[r2SCAN meta-GGA] La2MnAlSi2 [#164]: magnetic moment per atom = 0.00 Bohr magnetons per atom
[r2SCAN meta-GGA] palmierite-type Sr3V2O8: magnetic moment per atom = 0.00 Bohr magnetons per atom
[r2SCAN meta-GGA] Ge [Fm-3m]: cell volume per atom = 19.0 Å³/atom; vs experiment: Ge (Fd-3m): volume = 22.64 Å³/atom (298 K, diffraction)
[the relaxation of a second structure type (r2SCAN)] MgTiN2 [R-3m]: ΔE_g (DFT) on going to the chalcopyrite phase = 1.97 eV, volume difference of the chalcopyrite polymorph relative to the original structure = 27.7 %
[r2SCAN meta-GGA] CaBi2ZrS6 [#5]: formation energy = -1.20 eV per atom
[r2SCAN meta-GGA] VPd4Cu3 [#229]: highest magnetic moment on any atom = 1.77 μB, magnetisation μ_0M = 0.00 T, absolute value of the spin polarization at E_F = 0.00 %, E(lowest non-FM order) − E(FM) = -24 meV per magnetic atom
[DFT (PBEsol)] HfMoMn4 [#216]: magnetic moment per atom = 0.00 Bohr magnetons per atom
[r2SCAN meta-GGA] CuHfO3 [#2]: cell volume per atom = 11.1 Å³/atom
[r2SCAN meta-GGA] Cr4B [#63]: formation energy = -0.13 eV per atom
[r2SCAN+rVV10] Al2Zr3P8O24F10 [#2], (001) surface plane: E_surf = 0.26 J m⁻²
[r2SCAN+rVV10] RuSe2 [#11]: ρ = 7.11 g/cm3, cohesion energy = 4.44 eV per atom; vs experiment: RuSe2 (Pa-3): cohesive energy = 4.59 eV per atom (heats of formation); RuSe2 (pyrite, Pa-3): density = 8.25 g/cm³
[r2SCAN meta-GGA] Ag4RuO5 [#2]: ρ = 7.53 g/cm3, decomposition energy (negative if stable) = 32 meV per atom, cohesion energy = 3.64 eV per atom